r²SCAN run on tetragonal SnSi₂ (space group I4̄m2), +0.8% biaxial strain in the (110) plane finished: wavenumber of the lowest-lying optical phonon at the Brillouin zone centre (negative if imaginary) = 70.10 1/cm
Stillinger-Weber (force field) run on rhombohedral CdZnSSe (space group R3m), -1% biaxial strain in the (0001) plane finished: wavenumber of the lowest-lying optical phonon at the Brillouin zone centre (negative if imaginary) = 93.89 1/cm
r²SCAN run on 15R-silicon carbide, +1% biaxial strain in the (0001) plane finished: wavenumber of the lowest-lying optical phonon at the Brillouin zone centre (negative if imaginary) = 170.4 1/cm, mean electronic dielectric constant ε∞ = 6.657, directionally averaged long-wavelength refractive index = 2.580, optical anisotropy Δn (ne − no) = 0.026; vs expt.: SiC (15-layer polytype, R3m): size of the birefringence = 0.0474 (doped, at 584 nm, interference fringes in a prism); unstrained SiC (15R, R3m): electronic permittivity = 6.52 (in the basal plane, 300 K), refractive index = 2.687 (along c)
GGA-PBEsol run on trigonal InGaAs₂ (space group P3m1), on the lattice of InGaSb2 finished: wavenumber of the lowest-lying optical phonon at the Brillouin zone centre (negative if imaginary) = 54.26 1/cm
MACE-MPA-0 (machine-learned potential) run on W2MoSi6 (space group C2/m) finished: wavenumber of the lowest-lying optical phonon at the Brillouin zone centre (negative if imaginary) = 118.0 1/cm
PET-MAD-S 1.6 (machine-learned potential) run on rock-salt lead(II) selenide (space group Fm3̄m), -1.6% uniaxial strain along [110] finished: wavenumber of the lowest-lying optical phonon at the Brillouin zone centre (negative if imaginary) = 42.53 1/cm
GGA-PBE run on monoclinic HfWO₄ (space group P2₁) finished: wavenumber of the lowest-lying optical phonon at the Brillouin zone centre (negative if imaginary) = 109.3 1/cm
SevenNet-l3i5 (machine-learned potential) run on PtCu2Al (space group Cmmm) finished: wavenumber of the lowest-lying optical phonon at the Brillouin zone centre (negative if imaginary) = 84.84 1/cm
GGA-PBE run on HfSeTe, 2D form, +4.8% biaxial strain in its plane finished: wavenumber of the lowest-lying optical phonon at the Brillouin zone centre (negative if imaginary) = 72.79 1/cm
MACE-MPA-0+D3(BJ) (machine-learned potential) run on monoclinic Cu₂InGaO₄ (space group P2/m) finished: wavenumber of the lowest-lying optical phonon at the Brillouin zone centre (negative if imaginary) = 77.60 1/cm
PBE+D3(BJ) run on rhombohedral Sb₂Se₂Te (space group R3m), +1.5% biaxial strain in the (0001) plane finished: wavenumber of the lowest-lying optical phonon at the Brillouin zone centre (negative if imaginary) = 50.42 1/cm
GGA-PBEsol run on cubic gallium(III) nitride, +1.6% biaxial strain in the (001) plane finished: wavenumber of the lowest-lying optical phonon at the Brillouin zone centre (negative if imaginary) = 516.2 1/cm, mean electronic dielectric constant ε∞ = 6.050; vs expt.: unstrained GaN (zinc blende, F-43m): electronic permittivity = 5.35 (single crystal, 300 K)
PET-OMAD-S+D3(BJ) (machine-learned potential) run on rhombohedral As₃InS₃Se₃ (space group R3m) finished: wavenumber of the lowest-lying optical phonon at the Brillouin zone centre (negative if imaginary) = 24.48 1/cm
AM05 run on Hg2SeTe (space group P3m1) finished: wavenumber of the lowest-lying optical phonon at the Brillouin zone centre (negative if imaginary) = 16.66 1/cm
PBEsol+D3 run on trigonal CdHgTe₂ (space group P3m1) finished: wavenumber of the lowest-lying optical phonon at the Brillouin zone centre (negative if imaginary) = 14.24 1/cm
PBE+D3(BJ) run on monoclinic Mo₄Se₅Te₃ (space group Pm), -1% biaxial strain in the (001) plane finished: wavenumber of the lowest-lying optical phonon at the Brillouin zone centre (negative if imaginary) = 29.67 1/cm
WC run on HgS (space group P63mc), +2.25% biaxial strain in the (0001) plane, other dimensions held finished: wavenumber of the lowest-lying optical phonon at the Brillouin zone centre (negative if imaginary) = 23.67 1/cm
SevenNet-l3i5 (machine-learned potential) run on rhombohedral Na₄LiF₅ (space group R3̄m) finished: wavenumber of the lowest-lying optical phonon at the Brillouin zone centre (negative if imaginary) = 75.61 1/cm
MACE-MPA-0 (machine-learned potential) run on Ba2RuSnO6 (space group P4/mmm) finished: wavenumber of the lowest-lying optical phonon at the Brillouin zone centre (negative if imaginary) = 83.60 1/cm
GGA-PBE run on trigonal In₂PSb (space group P3m1) finished: wavenumber of the lowest-lying optical phonon at the Brillouin zone centre (negative if imaginary) = 37.79 1/cm
MACE-MPA-0 (machine-learned potential) run on IrNiSi2 (space group Pmn21) finished: wavenumber of the lowest-lying optical phonon at the Brillouin zone centre (negative if imaginary) = 90.10 1/cm
PET-OMat-S (machine-learned potential) run on orthorhombic In₂Ga₂AsSb₃ (space group Pmm2) finished: wavenumber of the lowest-lying optical phonon at the Brillouin zone centre (negative if imaginary) = 36.90 1/cm
GFN1-xTB (tight binding) run on rhombohedral Ag₃CuBr₄ (space group R3̄m) finished: wavenumber of the lowest-lying optical phonon at the Brillouin zone centre (negative if imaginary) = 36.84 1/cm
PET-MAD-S 1.6 (machine-learned potential) run on monoclinic TaWMo₂ (space group P2/m) finished: wavenumber of the lowest-lying optical phonon at the Brillouin zone centre (negative if imaginary) = 126.0 1/cm